Crystal & Symmetry & System & expt. & Method & Remark & Result \\
\hline
TaNb2C3 & Cmmm & - & - & MACE-MPA-0 (machine-learned potential) & - & V/N 11.3 A^3/atom \\
Co$_{3}$Cu$_{3}$V$_{2}$ & No. 12 & uniaxial [001] strain of -4.5%, laterally clamped & - & PET-OMat-S (machine-learned potential) & - & E$_{strain}$ 19.09 meV atom⁻¹; axial stress under uniaxial loading (tensile positive) -12.35 GPa \\
As$_{2}$Os & No. 58 & cell parameters taken from FeAs$_{2}$ & - & GGA-PBE & - & bulk elastic modulus 294 GPa \\
FeMnNi$_{3}$Pt$_{3}$ & No. 115 & under biaxial strain of +3% in the (001) plane & - & MACE-MPA-0 (machine-learned potential) & - & E$_{strain}$ 19.00 meV atom⁻¹; average in-plane stress (tensile positive) 7.137 GPa \\
tetradymite-type Sb2SeTe2 & R-3m & - & a = 4.178, c = 29.896 Å (rhombohedral tetradymite, 300 K, hexagonal setting, powder XRD) & rev-vdW-DF2 & - & a-axis lattice constant 4.228 Å; c-axis lattice parameter 29.88 Å; density 6.222 g/cc; mean NN distance 3.011 Å \\
Al$_{2}$S$_{3}$ & No. 167 & - & Al2S3 (P61): band gap = 4.1 eV & HSE06 & - & calculated direct gap E$_{g}$,dir 3.668 eV \\
Mn4GaAlC4 & C2/m & - & - & WC & not the ground state; doubtful: it includes the strain energy of another functional's geometry & ΔE$_{f}$ 0.33 eV per atom \\
monoclinic ZrO2 & P21/c & -0.8% biaxial strain in the (010) plane & - & GGA-PBEsol & - & longest Zr–X distance (X = first-shell neighbor) 2.242 Å; out-of-plane strain normal to (010) 0.622 % \\
ilmenite-type O$_{3}$TiZn & No. 148 & - & - & GGA-PBE & doubtful: it includes the strain energy of another functional's geometry & energy per atom referenced to the C2/m structure -71.61 meV atom⁻¹ \\
ordered W$_{0.5}$Mo$_{0.5}$S$_{0.75}$Se$_{1.25}$ & No. 156 & under biaxial strain of +1.5% in the (0001) plane & - & rSCAN & - & electron effective mass m* 0.70 m_e \\
ordered Ga$_{0.75}$Al$_{0.25}$P$_{0.5}$As$_{0.5}$ & No. 8 & uniaxial [001] strain of -0.75% & - & GGA-PBE & - & longest Al–X distance (X = first-shell neighbor) 2.471 Å; mean strain normal to the load axis 0.169 % \\
In2GaAs3 & P3m1 & - & - & r²SCAN & - & C44 28.52 GPa; Poisson's ratio (Voigt–Reuss–Hill average) 0.276; Vickers hardness H$_{V}$ from an empirical formula 4.762 GPa; longitudinal sound speed in the polycrystalline material 4.323 km/s; speed of sound (shear waves, polycrystal) 2.405 km/s; Debye temperature Θ$_{D}$ from the average sound velocity 267.1 K \\
NbP & No. 187 & - & - & vdW-DF-C09 & - & electronic DOS in a window of about ±0.2 eV centered on the Fermi energy 0.267 states/eV per atom \\
Cu$_{3}$Ni$_{3}$Sn$_{2}$ & No. 166 & - & - & LDA & - & electronic DOS in a window of about ±0.2 eV centered on the Fermi energy 0.457 states/eV per atom \\
Cd$_{5}$MgS$_{5}$Se & No. 157 & - & - & r²SCAN & - & bulk elastic modulus 58 GPa \\
CoMnNb$_{2}$Sb$_{2}$ & No. 160 & uniaxial [11$\bar{2}$0] strain of +3% & - & GGA-PBE & - & calculated band gap 0.27 eV \\
ordered Ga$_{0.5}$Al$_{0.5}$BN$_{2}$ & No. 156 & - & - & SevenNet-0 (machine-learned potential) & without LO-TO splitting & highest-frequency Γ mode without LO–TO splitting 1105 cm-1 \\
ordered In$_{0.5}$Ga$_{0.25}$Al$_{0.25}$P & No. 156 & P3m1 site ordering, fraction of unlike pairs = 40% & - & GGA-PBE & - & a-axis lattice constant 4.040 Å; c-axis lattice parameter 13.33 Å; density 3.968 g/cc; mean NN distance 2.434 Å \\
Sc2Al3BN6 & Cm & - & - & GGA-PBEsol & - & m$_{h}$* (harmonic average over directions) 3.997 m_e \\
YScGaN3 & P3m1 & - & - & GW (G0W0 from PBE) & - & calculated direct gap E$_{g}$,dir 2.666 eV \\
ordered Ga$_{0.5}$Al$_{0.5}$As & No. 156 & at 0.5 GPa & - & HSE06@PBE & - & calculated band gap 1.30 eV \\
GeTa & No. 194 & - & - & GGA-PBE & - & V/N 22.2 A^3/atom \\
N$_{11}$Na$_{3}$V$_{6}$ & No. 100 & at 4 GPa & - & r²SCAN & - & electron effective mass m* 1.65 m_e \\
MoTeBr & F-43m & - & - & GGA-PBE & - & V/N 25.7 A^3/atom \\